Computed values

* rock-salt ZrN (space group Fm-3m), +2% equibiaxial strain in (001), other strain components zero: r²SCAN density of states N(E) averaged over approximately E$_{F}$ ± 0.2 eV 0.340 states/eV per atom, Fermi velocity averaged over the Fermi surface 9.958 10⁵ m/s, strain energy 18.47 meV atom⁻¹, average in-plane stress (tensile positive) 11.83 GPa
* Zn$_{3}$SnS$_{2}$Se$_{2}$, 2D sheet: HSE06 (remark: doubtful) EA 3.92 eV
* GaSe (space group P-6m2): HSE06@PBE theoretical bandgap 1.53 eV; vs experimental value: band gap = 2.12 eV (layered hexagonal, 77 K)
* NaNO2 (space group Imm2): PBE0 theoretical bandgap 5.14 eV; vs experimental value: optical gap = 3.22 eV (77 K, optical absorption onset)
* Bi$_{2}$Te$_{2}$S, 2D sheet, ε$_{xx}$ = +3.6%, other strain components zero, x ∥ shortest lattice vector: PET-OMat-S (machine-learned potential) (remark: without LO-TO splitting) ω$_{max}$(Γ) 214 cm-1
* YNbO4 (space group I-4m2), at 8 GPa: GGA-PBEsol mean atomic volume 13.9 Å³/atom; vs experimental value: YNbO4 (C2/c) at ambient pressure: volume = 12.36 Å³/atom (diffraction)
* cubic AgRb$_{2}$SbCl$_{6}$, -1.2% biaxial strain parallel to (111): LDA m$_{e}$* 0.35 mₑ
* WSSe, 2D sheet: optB88-vdW (remark: doubtful) VBM depth below vacuum 5.25 eV
* TaPb$_{2}$ScO$_{6}$ (space group Pmm2): LDA m$_{e}$* 0.32 mₑ
* CuAu-ordered Ga$_{2}$PAs: GGA-PBEsol lattice parameter along the a axis 3.921 angstrom, c lattice constant 5.550 angstrom, ρ 4.775 g/cm³, nearest-neighbor distance averaged over all atoms 2.387 angstrom
* SnCsBrCl$_{2}$ perovskite (space group P4/mmm): GGA-PBEsol mean atomic volume 35.1 Å³/atom
* CoPd2Ni3 (space group Amm2), -3.6% biaxial strain in the (001) plane: GGA-PBE longest Pd bond length in the first coordination shell 2.687 angstrom, strain perpendicular to the (001) plane 4.725 %
* rhombohedral NbBiCs₄I₁₂ (space group No. 166): GGA-PBE formation energy -1.10 eV per atom
* Zr$_{2}$NbO$_{6}$ (space group Immm): r²SCAN mean atomic volume 10.7 Å³/atom
* NbCrO$_{4}$ (space group I-4m2), +1% biaxial strain parallel to (110): HSEsol largest on-site spin moment 2.890 μB
* MgGaInO$_{4}$ (space group R3m): LDA mean atomic volume 11.3 Å³/atom